DFT results

We ran r2SCAN on a two-dimensional crystal of TaMoO4 (ε_biax = +1.5% in plane) and found that its mean density of states in a window of roughly ±0.2 eV centred on EF is 0.266 states/eV per atom. We ran PBEsol on L12 Fe3Ga (+1.5% biaxial strain in (001), no Poisson relaxation) and found that its mean density of states in a window of roughly ±0.2 eV centred on EF is 0.478 states/eV per atom, its average vF is 2.645 10⁵ m/s, its spin polarization near the Fermi level is -29.92 %, its largest atomic spin magnetic moment is 2.354 Bohr magnetons, its elastic strain energy is 5.647 meV per atom and its direction-averaged in-plane stress σip (positive for tension) is 5.430 GPa. In experiments on unstrained Fe3Ga (Fm-3m), the ordered moment is 1.5 μB (for Fe, 298 K, site A). When Li2RhPtGa4 [R-3m] is calculated with PBE, the mean density of states in a window of roughly ±0.2 eV centred on EF is 0.332 states/eV per atom. We ran PBE on GeScGaTe4 [I-4m2] (using the GeScSbTe4 cell parameters) and found that its mean density of states in a window of roughly ±0.2 eV centred on EF is 0.639 states/eV per atom. We ran LDA on indium monotelluride [Fm-3m] and found that its mean density of states in a window of roughly ±0.2 eV centred on EF is 0.453 states/eV per atom. We ran revPBE on rock-salt ZrN [Fm-3m] and found that its mean density of states in a window of roughly ±0.2 eV centred on EF is 0.346 states/eV per atom, its average vF is 9.883 10⁵ m/s, its Hill shear modulus is 144.5 GPa, its VRH-averaged elastic modulus E is 361.3 GPa, its C11 is 509.8 GPa and its C12 is 107.3 GPa. Experimentally, it has a shear modulus of 159 GPa (NaCl type), a Young's modulus of 340 GPa (sound velocity), a C11 of 471 GPa (295 K, neutron scattering) and a C12 of 88 GPa (rock salt). We ran rSCAN on TiTaC2 [R-3m] and found that its mean density of states in a window of roughly ±0.2 eV centred on EF is 0.286 states/eV per atom and its average vF is 7.065 10⁵ m/s. When RuCoNiSi6 [P3m1] is calculated with PBEsol, the mean density of states in a window of roughly ±0.2 eV centred on EF is 0.359 states/eV per atom. When Fe7Ni [C2/m] (-2% equibiaxial strain in (001)) is calculated with LDA, the mean density of states in a window of roughly ±0.2 eV centred on EF is 1.216 states/eV per atom, the spin polarization near the Fermi level is 7.60 %, the largest atomic spin magnetic moment is 1.895 Bohr magnetons, the elastic strain energy is 13.81 meV per atom and the direction-averaged in-plane stress σip (positive for tension) is -10.72 GPa. We ran LDA on trimanganese carbide [Cmcm] (at 6 GPa) (remark: doubtful) and found that its mean density of states in a window of roughly ±0.2 eV centred on EF is 1.085 states/eV per atom. When La2PdCoSi4 [Amm2] (at 16 GPa) is calculated with PBEsol, the mean density of states in a window of roughly ±0.2 eV centred on EF is 0.344 states/eV per atom. When NbMoCo4 [F-43m] (-3.6% biaxial strain in (001), no Poisson relaxation) is calculated with PBEsol, the mean density of states in a window of roughly ±0.2 eV centred on EF is 1.623 states/eV per atom, the elastic strain energy is 67.50 meV per atom and the direction-averaged in-plane stress σip (positive for tension) is -27.32 GPa. When Sc6MgCdC2 [Fm-3m] (+3% biaxial strain in the (001) plane) is calculated with PBE, the mean density of states in a window of roughly ±0.2 eV centred on EF is 1.119 states/eV per atom and the direction-averaged in-plane stress σip (positive for tension) is 4.173 GPa. We ran PBEsol on In2AlSb3 [P-3m1] and found that its mean density of states in a window of roughly ±0.2 eV centred on EF is 0.577 states/eV per atom, its Hill shear modulus is 12.39 GPa, its VRH-averaged elastic modulus E is 34.74 GPa, its C11 is 76.90 GPa, its C12 is 47.07 GPa and its C13 is 54.50 GPa. We ran LDA on NbWS2Se2 [P3m1] (-2.4% equibiaxial strain in (0001)) and found that its mean density of states in a window of roughly ±0.2 eV centred on EF is 0.466 states/eV per atom, its elastic strain energy is 18.46 meV per atom and its direction-averaged in-plane stress σip (positive for tension) is -6.464 GPa. We ran PBEsol on LiZnAuSn [F-43m] (at 6 GPa) and found that its mean density of states in a window of roughly ±0.2 eV centred on EF is 0.213 states/eV per atom and its average vF is 10.81 10⁵ m/s. When Nb2TaRe [P2/m] is calculated with r2SCAN, the mean density of states in a window of roughly ±0.2 eV centred on EF is 0.670 states/eV per atom and the average vF is 5.848 10⁵ m/s. When NbPCl [P-6m2] is calculated with LDA, the mean density of states in a window of roughly ±0.2 eV centred on EF is 0.478 states/eV per atom. We ran TPSS on ordered Hf0.5Ti0.5WMo [Imm2] and found that its mean density of states in a window of roughly ±0.2 eV centred on EF is 0.483 states/eV per atom. We ran PBE on CdZn3B [P6/mmm] (at 6 GPa) (remark: doubtful) and found that its mean density of states in a window of roughly ±0.2 eV centred on EF is 0.268 states/eV per atom. We ran LDA on HfRh3 [Pm-3m] (at 5 GPa) and found that its mean density of states in a window of roughly ±0.2 eV centred on EF is 0.836 states/eV per atom and its average vF is 4.511 10⁵ m/s. When K4CuCrS4 [I222] (-1% biaxial strain in the (001) plane) is calculated with PBEsol, the mean density of states in a window of roughly ±0.2 eV centred on EF is 0.461 states/eV per atom, the spin polarization near the Fermi level is 100 %, the largest atomic spin magnetic moment is 2.577 Bohr magnetons, the elastic strain energy is 0.832 meV per atom and the direction-averaged in-plane stress σip (positive for tension) is -0.462 GPa. When copper magnesium tin sulfide [P-3m1] is calculated with PBE, the mean density of states in a window of roughly ±0.2 eV centred on EF is 0.645 states/eV per atom. We ran SCAN on ordered InP0.5Sb0.5 [P3m1] (+1% equibiaxial strain in (11-20)) (remark: doubtful: the k-mesh, or the interpolation on it, may be too coarse) and found that its mean density of states in a window of roughly ±0.2 eV centred on EF is 0.045 states/eV per atom. When Fe7Co [P2/m] is calculated with PBE, the mean density of states in a window of roughly ±0.2 eV centred on EF is 0.792 states/eV per atom, the spin polarization near the Fermi level is 29.20 % and the largest atomic spin magnetic moment is 2.457 Bohr magnetons. When Zr4CN3 [Pm-3m] (-2.4% equibiaxial strain in (001)) is calculated with PBE, the mean density of states in a window of roughly ±0.2 eV centred on EF is 0.277 states/eV per atom. We ran revPBE on MnMo3P4 [P-6m2] (at 5 GPa) and found that its mean density of states in a window of roughly ±0.2 eV centred on EF is 0.459 states/eV per atom, its spin polarization near the Fermi level is 7.87 % and its largest atomic spin magnetic moment is 0.825 Bohr magnetons. When ordered Si0.5Ge0.125Sn0.375 [Cm] (+2.4% biaxial strain in (001), no Poisson relaxation) is calculated with r2SCAN, the mean density of states in a window of roughly ±0.2 eV centred on EF is 0.017 states/eV per atom, the elastic strain energy is 13.55 meV per atom and the direction-averaged in-plane stress σip (positive for tension) is 3.338 GPa. We ran vdW-DF-cx on Co2Ni [Cm] (+1% axial strain in the [001] direction) and found that its mean density of states in a window of roughly ±0.2 eV centred on EF is 0.968 states/eV per atom, its spin polarization near the Fermi level is -68.34 % and its largest atomic spin magnetic moment is 1.620 Bohr magnetons. When In2BSb3 [Imm2] (-1.2% axial strain in the [001] direction) is calculated with r²SCAN+D4, the mean density of states in a window of roughly ±0.2 eV centred on EF is 0.047 states/eV per atom. When Ag3Cu3Sn2 [Pmm2] (+1.5% biaxial strain in (100), no Poisson relaxation) is calculated with LDA, the mean density of states in a window of roughly ±0.2 eV centred on EF is 0.272 states/eV per atom and the direction-averaged in-plane stress σip (positive for tension) is 3.387 GPa. When H2CoO2 [Cm] is calculated with LDA, the mean density of states in a window of roughly ±0.2 eV centred on EF is 0.497 states/eV per atom, the spin polarization near the Fermi level is -99.52 % and the largest atomic spin magnetic moment is 2.621 Bohr magnetons.